Calculations on CrAu₅ (Cmmm) ((001) plane strained biaxially by -1.5%) with DFT (LDA) yield a theoretical band-gap energy of 0.00 eV.
Calculations on Sn₃BiSbSe₆ (P312) with DFT (LDA) yield a theoretical band-gap energy of 0.00 eV.
Calculations on V₃CN₂ (Amm2) (lattice fixed to that of Ta₃CN₂) with DFT-PBEsol yield an electronic density of states near the Fermi level (within about 0.2 eV) of 0.347 states/eV per atom, an isotropically averaged Drude plasma energy of 2.731 eV and a direction-averaged ρλ of 21.14 10⁻¹⁶ Ω m².
With DFT-r2SCAN, we obtain for InNbO4 (Pnc2) (-1.2% biaxial strain in the (001) plane) an E(ε) − E(0) of 3.239 meV per atom and an average in-plane stress (tensile positive) of -3.565 GPa.
Calculations on delafossite copper aluminum oxide (R-3m) (-3% equibiaxial strain in (11-20), other strain components zero) with DD-RSH-CAM yield a theoretical minimum direct band gap of 5.001 eV.
With r²SCAN-L, we obtain for Na₂CuSiS₂Se₂ (Fmm2) an electronic density of states near the Fermi level (within about 0.2 eV) of 0.725 states/eV per atom.
With DFT-HSE06, we obtain for zinc-blende aluminum nitride (under 16 GPa) a theoretical minimum direct band gap of 6.234 eV. Experiment gives AlN (F-43m) a smallest direct gap of 5.93 eV (film, spectroscopic ellipsometry).
Calculations on MgZn₄S₃Te₂ (Imm2) (uniaxially strained by -1% along [100]) with DFT-r2SCAN (remark: without LO-TO splitting) yield a highest-frequency Γ mode without LO–TO splitting of 357 1/cm.
With PBEsol+SOC, we obtain for SrCaMn₄Ge₄ (Cmmm) an electronic density of states near the Fermi level (within about 0.2 eV) of 0.805 states/eV per atom, a largest single-site spin moment (m_max) of 3.213 μ_B and a maximum absolute local orbital moment of 0.022 μ_B.
Calculations on Li₂ZrP₂ (P-3m1) with WC yield an electronic density of states near the Fermi level (within about 0.2 eV) of 0.110 states/eV per atom.
With SOGGA11, we obtain for tantalum arsenide (TaAs) (I4₁md) (uniaxially strained by +0.5% along [001]) a min. optical phonon freq. at Γ (imag. as negative) of 115.4 1/cm.
Calculations on CdZn₄S₂Te₃ (R3m) with DFT-PBEsol yield a heat of formation of -0.50 eV/atom.